According to SevenNet-l3i5 (machine-learned potential), Be [P63/mmc, #194] has an isotropic shear modulus μ (Hill approximation) of 61.85 GPa, a Hill-averaged Young's modulus of 160.9 GPa, a second-order elastic constant C11 of 227.2 GPa, a second-order elastic constant C12 of 124.7 GPa, a second-order elastic constant C13 of 76.99 GPa and a second-order elastic constant C33 of 210.5 GPa. In the lab, it shows a shear modulus of 147 GPa, a Young's modulus of 287 GPa (298 K, I-70 grade), a C11 of 292 GPa (single crystal), a C12 of 26.7 GPa (hcp, single crystal, 298 K), a C13 of 14 GPa (single crystal, 300 K) and a C33 of 349 GPa (single crystal).